DFT results

When tetragonal ZnCdS2 [I-42d] is calculated with r2SCAN+rVV10, the V/N is 22.0 Å³/atom.

We ran r2SCAN on monoclinic Pr11Bi2V6O48As5 [C2] and found that its V/N is 14.9 Å³/atom.

When trigonal Pt2Ti7C6 [P-3m1] is calculated with r2SCAN, the V/N is 11.3 Å³/atom.

When orthorhombic Ni2ZrY [Amm2] is calculated with r2SCAN, the V/N is 18.1 Å³/atom.

When monoclinic GaAgP2S6 [P21] is calculated with r2SCAN+rVV10, the V/N is 20.6 Å³/atom.

When MnTi2O6 [I41/amd] is calculated with r2SCAN, the V/N is 11.0 Å³/atom.

When monoclinic Zn4La8CsGe3AsO9 [P21/m] is calculated with r2SCAN, the V/N is 20.0 Å³/atom.

We ran r2SCAN on monoclinic PdKRbTeO5 [P21/m] and found that its V/N is 15.0 Å³/atom.

We ran r2SCAN on orthorhombic TaThGaSrN3 [Cmcm] and found that its V/N is 17.0 Å³/atom.

We ran r2SCAN on triclinic TcSn4Ti15O40 [P-1] and found that its V/N is 10.8 Å³/atom.

We ran r2SCAN on RuIrZn6 [Fm-3m] and found that its V/N is 13.4 Å³/atom.

When orthorhombic CdMg3Te4 [Pmn21] is calculated with HSE06+D3, the V/N is 32.4 Å³/atom.

We ran HSEsol on monoclinic CrAl16Pb7Se16S16 [P2] and found that its V/N is 24.0 Å³/atom.

When hexagonal Pd6SrNa2KB2 [P6/mmm] is calculated with r2SCAN, the V/N is 18.6 Å³/atom.

We ran r2SCAN+rVV10 on Al2Te5 [C2/m] and found that its V/N is 33.5 Å³/atom.

We ran r2SCANh on La8Ta6SiTeO32 [P1] and found that its V/N is 13.3 Å³/atom.

We ran r2SCAN on monoclinic ErTi31C31H [C2/m] and found that its V/N is 10.3 Å³/atom.

When monoclinic Nb3HfSe2 [Cm] is calculated with r2SCAN+rVV10, the V/N is 19.9 Å³/atom.

We ran HSE06+D3 on orthorhombic Si2H2S3 [Pnma] and found that its V/N is 19.2 Å³/atom.

When rhombohedral Sn2TaTi2C2 [R-3m] is calculated with r2SCAN, the V/N is 15.1 Å³/atom.

We ran r2SCAN0 on monoclinic Mg16BiSi7O31F [Cm] and found that its V/N is 9.7 Å³/atom.

We ran rev-vdW-DF2 on PbS [P63/mmc] and found that its V/N is 26.8 Å³/atom. As measured, PbS (Fm-3m) has a volume of 25.98 Å³/atom (200 K, diffraction).

When orthorhombic Ca4CN4 [Pnma] is calculated with HSE06, the V/N is 15.7 Å³/atom.

We ran PBEsol on orthorhombic Al2PtOs3ZrHfSr [Pmmn] and found that its V/N is 18.4 Å³/atom.